First-principles data

## γ-O$_{7}$Si$_{2}$Y$_{2}$
PET-OMat-S+D3(BJ) (machine-learned potential) results
atomic volume: 13 A^3/atom
lab value: O7Si2Y2 (C2/m): volume 12.91 Å³/atom (100 K, diffraction)

## monoclinic O$_{2}$Zr in C2/m
DFT-PBEsol results
atomic volume: 15 A^3/atom
lab value: O2Zr (P21/c): volume 11.70 Å³/atom (diffraction)

## rhombohedral NaO$_{3}$Ta in R3c
SevenNet-0 (machine-learned potential) results
atomic volume: 12 A^3/atom
lab value: NaO3Ta (Pnma): volume 12.54 Å³/atom (diffraction)

## trigonal Hg$_{3}$S$_{2}$Te$_{2}$Zn in P3m1
SevenNet-0 (machine-learned potential) results
atomic volume: 30 A^3/atom

## trigonal Fe$_{2}$Mn in P$\bar{3}$m1
MEAM (force field) results
atomic volume: 12 A^3/atom

## trigonal NbO$_{6}$Ta$_{2}$ in P$\bar{3}$m1
MACE-MPA-0 (machine-learned potential) results
remark: doubtful: it relaxed to a cell whose proportions differ from the given one's by over 8%
atomic volume: 11 A^3/atom

## rhombohedral Al$_{5}$As$_{10}$B$_{2}$Ga$_{3}$ in R3m
GFN1-xTB (tight binding) results
atomic volume: 21 A^3/atom

## chalcopyrite CuInSe$_{2}$
DFT (r2SCAN) results
atomic volume: 25 A^3/atom
lab value: volume 24.30 Å³/atom (293 K, diffraction)

## WHfO4 in Pmmm
DFT (r2SCAN) results
atomic volume: 12 A^3/atom

## trigonal MgN$_{2}$Si in P3m1
DFT-PBE results
atomic volume: 11 A^3/atom

## FeRh2Ni in P-6m2
DFT-PBEsol results
remark: doubtful
atomic volume: 12 A^3/atom

## orthorhombic Mn$_{2}$NiPt in Cmmm
SevenNet-0 (machine-learned potential) results
remark: doubtful: it relaxed to a cell whose proportions differ from the given one's by over 8%
atomic volume: 14 A^3/atom

## monoclinic Ge$_{2}$MoSi$_{4}$W$_{2}$ in C2
DFT-PBE results
atomic volume: 14 A^3/atom

## monoclinic MgO$_{3}$Zn$_{2}$ in Cm
DFT (LDA) results
atomic volume: 11 A^3/atom

## monoclinic Ge$_{2}$Sb$_{2}$SeTe$_{4}$ in Cm
DFT-PBEsol results
atomic volume: 29 A^3/atom

## monoclinic AlGa$_{2}$InSb$_{4}$ in Cm
DFT (r2SCAN) results
atomic volume: 31 A^3/atom